{"formula": "CaLaCd", "sg": "I4mm", "xc": "vdW-DF-cx", "Debye temperature from elastic constants [K]": 203.7}
{"formula": "Co2MnGa", "sg": "Pm-3m", "xc": "SOGGA", "remark": "doubtful: it includes the strain energy of another functional's geometry", "ΔH_f [eV/atom]": -0.19, "experiment": "Co2MnGa (Fm-3m): formation enthalpy = -120 kJ/mol (powder, 298 K, high-temperature direct synthesis calorimetry)"}
{"formula": "RhIn3", "sg": "P42/mnm", "case": "at 6 GPa", "xc": "PBEsol", "volume [Å^3/atom]": 20.4}
{"formula": "Na2Ba2UO2S4", "sg": "P-1", "case": "uniaxial ε_[001] = +3.6%, ε_⊥ = 0", "xc": "HSE06", "calculated bandgap energy [eV]": 2.68}
{"formula": "CoPd4Zn", "sg": "P4/mmm", "case": "at 12 GPa", "xc": "PBEsol", "magnetic moment [μB per atom]": 0.45}
{"formula": "TlHgBr3", "sg": "Pm-3m", "xc": "optB88-vdW", "density of states N(E) averaged over approximately E_F ± 0.2 eV [states/eV per atom]": 0.151}
{"formula": "CO2", "sg": "P42/mnm", "xc": "optB86b-vdW", "G_VRH [GPa]": 3.95, "modulus of elasticity (Hill average) [GPa]": 10.39, "elastic stiffness constant C11 [GPa]": 10.08, "elastic stiffness constant C12 [GPa]": 8.92, "elastic stiffness constant C13 [GPa]": 8.21, "experiment": "CO2 (solid, Pa-3): Young's modulus = 13.12 GPa (80 K)"}
{"formula": "Sc3InO", "sg": "Pm-3m", "xc": "LAK", "volume [Å^3/atom]": 18.3}
{"formula": "CsCuO", "sg": "I4/mmm", "xc": "CAM-B3LYP", "K_0 [GPa]": 26}
{"formula": "RbScS2", "sg": "P63/mmc", "xc": "PBEsol", "average electron effective mass [mₑ]": 0.64}
{"formula": "MgV3N", "sg": "Pm-3m", "case": "in the unit cell of MgTi3N", "xc": "PET-OMat-S (machine-learned potential)", "longitudinal wave speed c_L in a polycrystal [km/s]": 6.114, "transverse sound velocity v_t of the polycrystalline aggregate [km/s]": 1.766, "Debye temperature from elastic constants [K]": 244.3}
{"formula": "WGe", "sg": "P4/nmm", "xc": "SCAN", "calculated bandgap energy [eV]": 0.00}
{"formula": "Si3Sb4", "sg": "P-43m", "xc": "PET-OMat-S (machine-learned potential)", "K_0 [GPa]": 43}
{"formula": "Ti4GeC2P", "sg": "P-6m2", "case": "-0.5% uniaxial strain parallel to [11-20]", "xc": "PET-MAD-S 1.6 (machine-learned potential)", "strain energy [meV atom⁻¹]": 0.228, "uniaxial stress σ (positive in tension) [GPa]": -1.116}
{"formula": "FeAg2Cu3Sn6", "sg": "P3m1", "xc": "PET-OMat-S (machine-learned potential)", "lowest q = 0 optical phonon frequency ν_opt (minus sign if imaginary) [1/cm]": 36.97}
{"formula": "AgCu2S2O10", "sg": "C2/m", "case": "-1% uniaxial strain parallel to [010]", "xc": "r2SCAN", "a-axis lattice constant [Å]": 7.446, "lattice parameter b [Å]": 6.475, "length of lattice vector c [Å]": 8.097, "density ρ [g/cc]": 4.260, "average distance from each atom to its closest neighbor [Å]": 1.566, "shortest S–X distance (X in the first shell) [Å]": 1.455}
{"formula": "InBN2", "sg": "P-3m1", "xc": "LDA", "ΔH_f [eV/atom]": 0.28}
{"formula": "HfTiFe3Sb2", "sg": "Cm", "case": "R3m-type ordering", "xc": "HSE06", "calculated bandgap energy [eV]": 1.80}
{"formula": "CoNb", "sg": "Pm-3m", "xc": "r2SCAN", "density of states N(E) averaged over approximately E_F ± 0.2 eV [states/eV per atom]": 0.394, "average v_F [10⁵ m/s]": 5.379, "spin polarisation in the vicinity of the Fermi level [%]": 28.69, "maximum site-projected spin moment [μ_B]": 1.684}
{"formula": "ReW3Se7Te", "sg": "P3m1", "xc": "SCAN", "remark": "doubtful: it includes the strain energy of another functional's geometry", "ΔH_f [eV/atom]": -0.35}
{"formula": "LiTaS3", "sg": "Pnma", "case": "+3% biaxial strain in the (010) plane", "xc": "CAM-B3LYP", "calculated bandgap energy [eV]": 4.54}
{"formula": "RbCdSbCl6", "sg": "P312", "case": "+2.4% (0001) biaxial strain, out-of-plane dimension fixed", "xc": "ωB97X", "calculated minimum vertical band gap [eV]": 8.746}
{"formula": "Ge2Sb2Se5", "sg": "P-3m1", "case": "P-3m1 chemical order, 29% hetero-pairs", "xc": "r2SCAN+rVV10", "a-axis lattice constant [Å]": 3.997, "length of lattice vector c [Å]": 16.18, "density ρ [g/cc]": 5.813, "average distance from each atom to its closest neighbor [Å]": 2.792}
{"formula": "double perovskite Sr2AlTaO6", "sg": "Fm-3m", "case": "+0.5% biaxial strain in the (110) plane", "xc": "PBEsol", "strong-absorption edge at α = 10 × 10⁴ cm⁻¹ [eV]": 4.345, "reflectance at 589 nm [%]": 14.88, "index of refraction n for 589 nm light": 2.256, "extinction coefficient at 589 nm": 0.000, "index of refraction n for 193 nm light": 2.002, "extinction coefficient at 193 nm": 0.659}